{"formula": "Y3AlC", "sg": "Pm-3m", "xc": "HSE", "calculated bandgap energy [eV]": 0.00}
{"formula": "CrGaNbVO8", "sg": "Cm", "xc": "PBEsol+SOC", "calculated bandgap energy [eV]": 1.33}
{"formula": "CsBaSrO6I", "sg": "R3", "xc": "SevenNet-0 (machine-learned potential)", "elastic stiffness constant C44 [GPa]": 16.46, "Γ-point frequency of the computational cell's topmost phonon branch [1/cm]": 651.7, "ΔE_mix vs. R3 CsSr2O6I and R3 CsBa2O6I [meV atom⁻¹]": 4.183, "ν_H": 0.323, "polycrystalline longitudinal sound velocity [km/s]": 3.960, "transverse elastic wave velocity in the polycrystal [km/s]": 2.026}
{"formula": "Ni2Ge2STe3", "sg": "R3m", "xc": "r²SCAN", "remark": "without LO-TO splitting", "highest-frequency Γ mode without LO–TO splitting [1/cm]": 232}
{"formula": "BeMg3Se4", "sg": "I-42m", "xc": "G0W0+BSE", "n_BSE(589 nm)": 2.314}
{"formula": "MgNiCuSn", "sg": "F-43m", "xc": "HSE03", "V/N [Å3/atom]": 15.1}
{"formula": "Sc3VO4Cl4", "sg": "Fmm2", "xc": "r2SCAN+D3(BJ)", "a-axis lattice constant [Å]": 6.853, "lattice parameter b [Å]": 7.775, "lattice parameter c [Å]": 16.10, "calculated density [g/cm^3]": 3.032, "nearest-neighbor distance averaged over all atoms [Å]": 2.164}
{"formula": "NiGa2S4", "sg": "C2/m", "case": "uniaxially strained by -1.5% along [010]", "xc": "PBEsol+DMFT", "calculated bandgap energy [eV]": 1.21, "expt.": "unstrained NiGa2S4 (trigonal layered, P-3m1): optical gap 1.5 eV (single crystal, reflectance with Kramers-Kronig analysis)"}